Calculated properties

When Ti3Mo (space group Immm) (on the lattice of V3Mo) is calculated with GGA-PBEsol, the mean distance to the nearest neighbour is 2.521 Å and the mean distance from the Ti site to its 8 nearest neighbours is 2.620 Å.
When hexagonal MnCoGe (space group P63/mmc) is calculated with r²SCAN, the lattice constant a is 4.068 Å, the lattice constant c is 5.324 Å, the density is 8.115 g/cm³, the mean distance to the nearest neighbour is 2.453 Å, the shortest distance from Ge to its first shell of neighbours is 2.349 Å and the longest distance from Ge to its first shell of neighbours is 2.700 Å. Experimentally, MnCoGe (P63/mmc) has a = 4.087, c = 5.316 Å (hexagonal Ni2In-type, X-ray diffraction).
We ran HSEsol on Mg4Si3GeN8 (space group #1) and found that its computed band gap is 5.10 eV.
We ran PET-MAD-S 1.6 (machine-learned potential) on TiV2Mo9 (space group Immm) and found that its volume is 15.3 Å³/atom.
When Ni6In2N (space group #225) is calculated with PET-OMAD-S (machine-learned potential), the longitudinal speed of sound in a polycrystal is 4.896 km/s, the transverse speed of sound in a polycrystal is 2.229 km/s and the elastic Debye temperature is 329.1 K.
When NSe2O (space group #2) (at a pressure of 0.5 GPa) is calculated with HSE06+D3(BJ), the volume is 18.4 Å³/atom.
We ran r2SCAN+SOC on TiAuAl2 (space group #123) and found that its computed band gap is 0.00 eV.
When Y2SbTe (space group #123) is calculated with TM, the volume is 28.7 Å³/atom.
When NaLi3B2F10 (space group #12) is calculated with MGGAC, the computed band gap is 8.72 eV.
When SrPtZn2 (space group #166) is calculated with BEEF-vdW, the volume is 22.9 Å³/atom.
We ran HSE06+BSE on KTlBa2Br6 (space group #146) and found that its binding energy of the lowest direct exciton is 1.039 eV, its energy of the lowest bright exciton is 4.160 eV and its refractive index at 589 nm with excitons is 1.992.
When MnCo2Sn3 (space group #65) is calculated with GGA-PBEsol, the lowest optical phonon at the zone centre (negative if imaginary) is 86.90 cm⁻¹.
We ran HSE on velikite (Cu2HgSnS4) (-1.5% biaxial strain parallel to (001)) and found that its computed smallest direct gap is 0.892 eV, its energy relative to the unstrained cell is 2.542 meV/atom and its mean in-plane stress, positive in tension is -1.213 GPa. In experiments on unstrained Cu2HgSnS4 (I-42m), the band gap is 0.83 eV (powder, UV/Vis/NIR diffuse reflectance).
When KBO2 (potassium metaborate) (space group #12) is calculated with GGA-PBEsol, the mean distance from K to its 2 nearest neighbours is 2.752 Å.
We ran rVV10 on ZrSn3TeSe7 (space group #6) and found that its density of states within about 0.4 eV of the Fermi level is 0.410 states/eV per atom, its shear modulus (Hill average) is 11.79 GPa, its Young's modulus (Hill average) is 31.45 GPa, its highest zone-centre vibration of the computed cell is 220.9 cm⁻¹, its energy of mixing from ZrSn3Se8 and ZrSn3Te8 in the P2/m structure is 5.518 meV/atom and its Poisson's ratio (Hill average) is 0.334.
When Hf3TaN (space group #221) is calculated with SevenNet-0 (machine-learned potential), the longitudinal speed of sound in a polycrystal is 3.999 km/s, the transverse speed of sound in a polycrystal is 1.893 km/s and the elastic Debye temperature is 240.8 K.
When InAlS3 (space group R32) is calculated with HSE, the computed band gap is 2.48 eV.
We ran r²SCAN on Li2GeSe3 (space group #9) and found that its energy of formation is -0.91 eV/atom.
We ran HSE on Lu4N2S2Se (space group #12) and found that its density is 7.818 g/cm³, its mean distance to the nearest neighbour is 2.323 Å, its lattice constant a is 12.70 Å, its lattice constant b is 3.757 Å, its lattice constant c is 9.799 Å and its β of the conventional cell is 127.7 °.
When Ag2Cu5Al (space group #139) is calculated with MACE-MPA-0 (machine-learned potential), the energy of formation is 0.01 eV/atom.
We ran rVV10 on MgCdSeS (space group #25) and found that its volume is 21.2 Å³/atom.
When Ta2W2Ti (space group I4mm) is calculated with GGA-PBEsol, the volume is 16.4 Å³/atom.
When PdInSb (space group #156) is calculated with MS2, the density of states within about 0.2 eV of the Fermi level is 0.426 states/eV per atom and the mean Fermi velocity is 9.337 10⁵ m/s.
When IrB (iridium monoboride) (space group #194) is calculated with MACE-MPA-0 (machine-learned potential), the volume is 10.7 Å³/atom.